First-principles data

crystal & symmetry & system & measured & functional & volume per atom [Å³ per atom] \\
\hline
Co4Cr4Ge7 & I4/mmm & - & - & PBE & 13.6 \\
monoclinic Rb$_2$Mn$_2$O$_3$F$_2$ & C2/m & - & - & PBE+U & 19.9 \\
orthorhombic SnSiO$_4$ & Ima2 & - & - & MACE-MPA-0+D3(BJ) (machine-learned potential) & 23.7 \\
YGaAlN3 & Imm2 & - & - & PBE & 11.2 \\
BaSrTiPbO6 & Pmm2 & - & - & PBE & 14.7 \\
trigonal AgPd intermetallic & P3m1 & +2.4% biaxial strain in the (11-20) plane & - & PBE & 16.9 \\
rhombohedral lithium gold fluoride LiAuF$_6$ & R$\bar{3}$ & -1.6% biaxial strain in the (0001) plane & - & LDA & 10.4 \\
stishovite (SiO2) & P42/mnm & - & volume 7.77 Å³/atom (diffraction) & LAK & 7.9 \\
rhombohedral platinum bismuth antimonide Pt$_4$Bi$_7$Sb & R3 & - & - & PBEsol & 25.0 \\
delafossite CuAlO$_2$ & R$\bar{3}$m & - & volume 10.04 Å³/atom (diffraction) & rigid-ion Morse (force field) & 9.8 \\
rhombohedral rubidium lanthanum fluoride RbLaF$_4$ & R$\bar{3}$m & +0.8% biaxial strain in the (0001) plane & unstrained RbLaF4 (Pnma): volume 16.84 Å³/atom (295 K, diffraction) & LDA & 17.8 \\
orthorhombic rubidium sodium vanadium oxide RbNaVO$_3$ & Cmcm & - & - & PBE+U & 15.4 \\
trigonal gallium aluminum nitride Ga$_5$Al$_3$N$_8$ & P3m1 & -1% uniaxial strain along [1-100] & - & PET-MAD-S 1.6 (machine-learned potential) & 11.0 \\
tetragonal TiAgAl$_2$ intermetallic & P4/mmm & - & - & PBE & 16.3 \\
ZrNbSe2Te2 & P2/m & - & - & SevenNet-l3i5 (machine-learned potential) & 28.3 \\
rhombohedral lithium tantalum niobium oxide Li$_2$TaNbO$_6$ & R$\bar{3}$ & +1% uniaxial strain along [11-20] & - & PBEsol & 10.6 \\
double perovskite NaLa$_2$TaO$_6$ & - & - & - & PBEsol & 13.7 \\
rutile SnO2 & P42/mnm & +1% biaxial strain in the (001) plane & unstrained SnO2 (P42/mnm): volume 11.92 Å³/atom (diffraction) & MACE-MPA-0 (machine-learned potential) & 12.7 \\
La$_2$Zr$_2$O$_7$ pyrochlore & - & +1.5% uniaxial strain along [001] & unstrained La2Zr2O7 (Fd-3m): volume 14.26 Å³/atom (diffraction) & PET-MAD-S 1.6 (machine-learned potential) & 14.4 \\
CsKAgInCl6 & P4/nmm & - & - & PBEsol & 27.4 \\
trigonal PbSi$_5$C$_6$ & P3m1 & -3.6% biaxial strain in the (0001) plane & - & PET-OMat-S (machine-learned potential) & 11.0 \\
rhombohedral ruthenium cobalt silicide RuCo$_3$Si$_4$ & R3 & +2% biaxial strain in the (0001) plane & - & MACE-MPA-0 (machine-learned potential) & 11.7 \\
trigonal hafnium titanium oxide HfTiO$_4$ & P$\bar{3}$m1 & - & - & PBEsol & 27.1 \\
Cu3Al & P63/mmc & - & - & PBEsol & 11.9 \\